Computed values

DFT (PBEsol) gives B1 CaTe a calculated band gap of 1.31 eV. Measurements on it find an optical gap of 4.1 eV. DFT (PBEsol) predicts that cubic TaC (-0.5% (001) biaxial strain) has a density of states within about 0.2 eV of the Fermi level of 0.310 states/eV per atom, a mean Fermi velocity of 9.656 10⁵ m/s, a Drude plasma energy (mean over directions) of 8.375 eV, a Drude plasma energy (in the basal plane) of 8.401 eV, a Drude plasma energy (along c) of 8.323 eV and a resistivity times mean free path, ρλ (mean over directions) of 6.846 10⁻¹⁶ Ω m². In experiments on unstrained TaC (Fm-3m), the plasma energy is 7.9 eV (fit to optical phase data). DFT (PBEsol) gives wurtzite GaN (P63mc) (on the lattice of AlN) a calculated smallest direct gap of 2.444 eV. When unstrained GaN (hexagonal, P63mc) is measured, the band gap is 3.5 eV (0 K). DFT (PBEsol) predicts that hexagonal Li₃P (+1.5% (11-20) biaxial strain) has a volume of 14.7 Å³/atom. When unstrained Li3P (P63/mmc) is measured, the volume is 14.63 Å³/atom (167 K, diffraction). DFT (PBEsol) predicts that defect chalcopyrite HgAl₂S₄ has a shear modulus (Hill average) of 22.49 GPa, a Young's modulus (Hill average) of 57.01 GPa, an elastic constant C11 of 58.92 GPa, an elastic constant C12 of 27.44 GPa, an elastic constant C13 of 34.03 GPa and an elastic constant C33 of 59.69 GPa. DFT (PBE) gives β-HgS (F-43m) a volume of 27.2 Å³/atom. When it is measured, the volume is 25.05 Å³/atom (diffraction). DFT (PBEsol) predicts that TiP-type ZrAs has a volume of 19.9 Å³/atom. Experimentally, ZrAs (P63/mmc) has a volume of 20.16 Å³/atom (diffraction). DFT (PBE) gives L12 MgAg₃ (-0.8% (001) biaxial strain) a volume of 17.9 Å³/atom. When unstrained MgAg3 (Pm-3m) is measured, the volume is 17.34 Å³/atom (diffraction). MACE-MPA-0 (machine-learned potential) predicts that RuRhAgTi (F-43m) has a formation energy of -0.09 eV/atom. DFT (PBEsol) predicts that MoHfC₂ (P-3m1, trigonal) has a bulk modulus of 280 GPa. PBE0 gives zincblende Si₀.₅Ge₀.₅ (0.5 GPa) a calculated smallest direct gap of 3.147 eV. DFT (PBE) predicts that rock-salt SrTe (Fm-3m) (-1.2% biaxial strain in the (110) plane) has a hole mass (harmonic mean over directions) of 0.347 m_e, an energy relative to the unstrained cell of 2.320 meV/atom and a mean in-plane stress, positive in tension of -0.799 GPa. DFT (r2SCAN) gives tetragonal ZrH₂ (5 GPa) a density of states within about 0.2 eV of the Fermi level of 0.182 states/eV per atom and a mean Fermi velocity of 4.764 10⁵ m/s. DFT (PBEsol) predicts that ScAgSe₂ (P-3m1, trigonal) (-0.75% (0001) biaxial strain) has a lowest optical phonon at the zone centre (negative if imaginary) of 64.64 cm⁻¹, a mean lattice thermal conductivity at 300 K of 1.281 W/(m K), a lattice thermal conductivity across the c axis at 300 K of 1.423 W/(m K), a lattice thermal conductivity along the c axis at 300 K of 0.996 W/(m K) and a mean lattice thermal conductivity at 300 K with a single isotope of each element of 1.283 W/(m K). PBE+D3 gives GaSb-I (-2.4% (001) biaxial strain) an energy relative to the unstrained cell of 9.194 meV/atom and a mean in-plane stress, positive in tension of -2.100 GPa. PET-MAD-S 1.6 (machine-learned potential) gives cubic LuH₂ (biaxially strained by +2.25% in the (001) plane, cell otherwise fixed) an energy relative to the unstrained cell of 7.294 meV/atom and a mean in-plane stress, positive in tension of 4.864 GPa. HSE06@PBE gives CdS (P6₃mc, hexagonal) a calculated band gap of 2.08 eV. Experiment gives CdS (wurtzite, zincblende) a band gap of 2.42 eV (300 K, direct). DFT (PBEsol) predicts that HgF₂ (Fm-3m, cubic) (ε_[111] = -0.8%, uniaxial) has a volume of 14.2 Å³/atom. Experiment gives unstrained HgF2 (Fm-3m) a volume of 14.17 Å³/atom (diffraction). HSE06@PBE gives InGaN2 (P3m1) a calculated band gap of 1.37 eV. As measured, In0.5Ga0.5N (alloy, wurtzite, P63mc) has a band gap of 1.75 eV (film, 295 K, optical absorption). PBE+D3(BJ) predicts that berndtite (SnS₂) (P-3m1, trigonal) (+1.5% (0001) biaxial strain) has an elastic constant C33 of 28.05 GPa, an elastic constant C44 of 12.26 GPa, an energy relative to the unstrained cell of 4.159 meV/atom, a mean in-plane stress, positive in tension of 2.093 GPa and a Poisson's ratio (Hill average) of 0.224. In the lab, unstrained SnS2 (2H (also labelled 1T), trigonal berndtite, P-3m1) shows a C33 of 39 GPa (single crystal, 295 K, rho*v_L^2 from time-domain Brillouin scattering velocity). PET-OMAD-S (machine-learned potential) gives LiLa (P4/mmm, tetragonal) a volume of 27.8 Å³/atom. mBJ predicts that antifluorite Na₂O (remark: doubtful) has a hole mass (harmonic mean over directions) of 3.443 m_e. DFT (PBE) gives TiSi₃C₄ (P-4m2, tetragonal) a volume of 11.2 Å³/atom. PET-OMAD-S (machine-learned potential) predicts that Sr₃NBi (Pm-3m, cubic) has a shear modulus (Hill average) of 42.71 GPa, a Young's modulus (Hill average) of 99.27 GPa, an elastic constant C11 of 108.0 GPa, an elastic constant C12 of 19.50 GPa, an elastic constant C44 of 41.72 GPa and a highest zone-centre vibration of the computed cell of 408.6 cm⁻¹. LDA+SOC gives Nowotny–Juza LiMgAs (10 GPa) a calculated band gap of 0.98 eV. DFT (PBEsol) gives AlSb (F-43m, cubic) (+1% (001) biaxial strain) a shear modulus (Hill average) of 29.05 GPa, a Young's modulus (Hill average) of 73.40 GPa, an energy relative to the unstrained cell of 1.372 meV/atom, a mean in-plane stress, positive in tension of 0.782 GPa and a Poisson's ratio (Hill average) of 0.264. Experimentally, unstrained AlSb (F-43m) has a Young's modulus of 83 GPa (polycrystal, 298 K). Experimentally, unstrained AlSb (zincblende, F-43m) has a shear modulus of 31.1 GPa (isotropic polycrystal average) and a Poisson's ratio of 0.33. DFT (PBEsol) gives HfZrSi₂O₈ (I-4m2, tetragonal) a bulk modulus of 228 GPa. DFT (PBEsol) gives MoTaC₂ (P-3m1, trigonal) a density of 11.50 g/cm³, a mean distance to the nearest neighbour of 2.216 Å, a lattice constant a of 2.976 Å, a lattice constant c of 5.668 Å and a mean distance from the Ta site to its 6 nearest neighbours of 2.250 Å. DFT (PBEsol) gives delafossite CuAlO₂ (R-3m, rhombohedral) a mean electron effective mass of 0.68 m_e. GFN1-xTB (tight binding) predicts that zinc-blende GaP (F-43m) (-2% biaxial strain in the (111) plane) has a volume of 21.9 Å³/atom. Experimentally, unstrained GaP (F-43m) has a volume of 20.24 Å³/atom (diffraction). DFT (PBEsol) predicts that TaWN (P4/nmm, tetragonal) has a formation energy of -0.85 eV/atom. PW91 gives rocksalt ScN a density of states within about 0.2 eV of the Fermi level of 0.020 states/eV per atom.